Computed values

r2SCAN meta-GGA gives Ag$_{3}$ZrTe$_{4}$ (space group P-43m) a shear modulus of 4 GPa and a Young's modulus of 10 GPa.
r2SCAN meta-GGA predicts that a (10-11) slab of Ag$_{6}$(TeO$_{6}$)(O$_{2}$) (space group R-3) has a surface energy of 0.48 J/m2.
Boltzmann equation in r2SCAN predicts that Mg$_{2}$SnSiN$_{4}$ (space group I-42m) has a ratio of the best direction's lattice thermal conductivity to the worst's at 300 K by the Boltzmann equation in r2SCAN of 1.27, a lattice thermal conductivity in its worst direction at 300 K by the Boltzmann equation in r2SCAN of 41.86 W/(m K), a mean width of the phonons, as a share of their frequency, in r2SCAN at 300 K of 0.3 % and a mean lattice thermal conductivity at 300 K by the Boltzmann equation in r2SCAN of 49.34 W/(m K).
r2SCAN+rVV10 gives RbCuO (space group I4/mmm) a net moment of 0.00 μB/atom.
r2SCAN+U predicts that Fe2Al4Si5O18 (space group Cccm) has a volume of 13.7 Å³/atom. Measurements on Fe2Al4Si5O18 (Cccm) find a volume of 13.56 Å³/atom (298 K, diffraction).
the Boltzmann equation for a metal (r2SCAN, scaled by Ziman's formula, with PBEsol's spin-orbit correction) predicts that WRh$_{6}$Sn (space group P4/mmm) has a phonon-limited resistivity at 77 K by Ziman's formula in r2SCAN, with any correction for spin-orbit coupling of 2.82 μΩ cm.
r2SCAN meta-GGA gives GdSnTe (space group P4/nmm) a shear modulus of 35 GPa and a Young's modulus of 86 GPa.
r2SCAN+D4 predicts that GeSb$_{4}$Se$_{4}$ (space group P-3m1) has a transmittance of daylight through a film 10 nm thick of 10 %, a width of the hyperbolic range of photon energy of 0.00 eV, a chroma C* of 2, a lightness L* of 83, a redness a* of -2 and a yellowness b* of 0.0.
r2SCAN+rVV10 gives ThNi$_{2}$P$_{2}$ (space group P4/nmm) a bulk modulus of 172 GPa.
r2SCAN meta-GGA gives CaMg$_{4}$Cu$_{2}$ (space group P4$_{2}$/mnm) a calculated band gap of 0.00 eV.
r2SCAN+rVV10 predicts that Ag$_{2}$BeSnS$_{4}$ (space group I-42m) has a calculated band gap of 0.77 eV.
GGA-PBEsol gives the (100) surface of Nb4CrSi3 (space group I4/mcm) (no spin) a surface energy of 2.80 J/m2.